At the DFT-PBE level, Mo1 N2 W1 (P3m1, no. 156) (under biaxial strain of +2% in the (0001) plane) shows a volume of 10.5 Å^3/atom. According to DFT-PBEsol, O4 S1 Ti1 (Cmmm, no. 65) has a volume of 10.0 Å^3/atom. According to DFT-PBEsol, K3 Nb1 O8 (I-42m, no. 121) has a volume of 14.9 Å^3/atom. At the PBE+U level, Mn2FeAsO7 (Cm) shows a volume of 12.8 Å^3/atom. At the MACE-MPA-0 (machine-learned potential) level, stannite Cu2MnSnS4 (I-42m, no. 121) (under biaxial strain of +2% in the (110) plane) shows a volume of 21.1 Å^3/atom. According to PET-OMAD-S (machine-learned potential), Ge2 Sn1 (P-3m1, no. 164) has a volume of 26.6 Å^3/atom. According to PET-OMAD-S (machine-learned potential), MgNa2SnSe4 (C2/m) has a volume of 23.2 Å^3/atom. Experiment gives C1 Si1 (R3m) a volume of 10.35 Å³/atom (diffraction). According to DFT-PBEsol, C1 Si1 (P6_3/mmc, no. 194) has a volume of 8.3 Å^3/atom. At the PBE+U level, Gd1 Ni9 Sn2 (P4/mbm, no. 127) shows a volume of 13.7 Å^3/atom. In experiments on Ta (Im-3m), the volume is 18.01 Å³/atom (diffraction). At the PET-MAD-S 1.6 (machine-learned potential) level, bcc Ta shows a volume of 18.1 Å^3/atom. According to MACE-MPA-0 (machine-learned potential), MnAu2 (I4/mmm) (+1.5% biaxial strain in the (001) plane) has a volume of 17.5 Å^3/atom. According to DFT-PBE, Sn1 Ta1 (P6_3/mmc, no. 194) has a volume of 27.1 Å^3/atom. At the PET-OMat-S (machine-learned potential) level, Hg2 Sn1 (Fm-3m, no. 225) shows a volume of 30.0 Å^3/atom. At the MACE-MPA-0 (machine-learned potential) level, N2 Nb1 Zr1 (Imma, no. 74) shows a volume of 11.6 Å^3/atom. Measurements on Cu1 In1 Te2 (I-42d) find a volume of 29.33 Å³/atom (diffraction). At the DFT (LDA) level, Cu1 In1 Te2 (P3m1, no. 156) shows a volume of 28.6 Å^3/atom. At the MACE-MPA-0 (machine-learned potential) level, Hf1 Nb1 O8 Zr2 (P-4m2, no. 115) (under biaxial strain of -2% in the (110) plane) shows a volume of 11.1 Å^3/atom. According to DFT-r2SCAN, Ge1 Si1 (Pmma, no. 51) (under biaxial strain of +3% in the (010) plane) has a volume of 22.5 Å^3/atom. According to MACE-MPA-0 (machine-learned potential), C1 Si3 Y5 (P6_3/mcm, no. 193) (under uniaxial strain of +1.2% in the [1-100] direction) has a volume of 22.1 Å^3/atom. In experiments on SrCo2P2 (I4/mmm), the volume is 16.71 Å³/atom (diffraction). At the MACE-MPA-0 (machine-learned potential) level, ThCr2Si2-type SrCo2P2 shows a volume of 16.8 Å^3/atom. At the MACE-MPA-0 (machine-learned potential) level, Cl1 Mg2 Sb1 (R3m, no. 160) shows a volume of 26.6 Å^3/atom. According to PBE+U, Bi4 Eu2 K4 Sn1 (Cm, no. 8) has a volume of 41.6 Å^3/atom. At the rVV10 level, S1 Te3 V1 W1 (P3m1, no. 156) shows a volume of 24.3 Å^3/atom. At the MACE-MPA-0 (machine-learned potential) level, Al1 N1 O4 (I-4, no. 82) shows a volume of 11.3 Å^3/atom. According to PET-OMAD-S (machine-learned potential), Ge3 Mo1 Si5 W3 (P4mm, no. 99) (under biaxial strain of +1.2% in the (001) plane) has a volume of 14.2 Å^3/atom. According to DFT (LDA), Mo1 S2 Se2 Ti1 (P3m1, no. 156) has a volume of 18.7 Å^3/atom. According to DFT-PBEsol, Se1 Sn3 Zr5 (P6_3/mcm, no. 193) (under biaxial strain of +0.8% in the (0001) plane) has a volume of 21.2 Å^3/atom. At the GFN1-xTB (tight binding) level, Al2 As3 Ga1 (Imm2, no. 44) (under uniaxial strain of -3.6% in the [100] direction) shows a volume of 22.1 Å^3/atom. According to MACE-MPA-0+D3(BJ) (machine-learned potential), Ag1 Cu3 O2 (R-3m, no. 166) has a volume of 13.9 Å^3/atom. Measurements on BaSi2 (P-3m1) find a volume of 25.20 Å³/atom (diffraction). At the WC level, trigonal BaSi2 (P-3m1) shows a volume of 24.7 Å^3/atom. Measurements on unstrained Mo1 N1 (P63mc) find a volume of 10.01 Å³/atom (diffraction). According to DFT-r2SCAN, Mo1 N1 (P6_3/mmc, no. 194) (under biaxial strain of +0.8% in the (0001) plane) has a volume of 10.1 Å^3/atom. According to DFT (LDA), C1 Si3 Sn4 (Pm, no. 6) has a volume of 21.0 Å^3/atom. At the SevenNet-l3i5 (machine-learned potential) level, Co3 Rh1 Ru4 (Pmm2, no. 25) (under biaxial strain of -2% in the (001) plane) shows a volume of 12.8 Å^3/atom.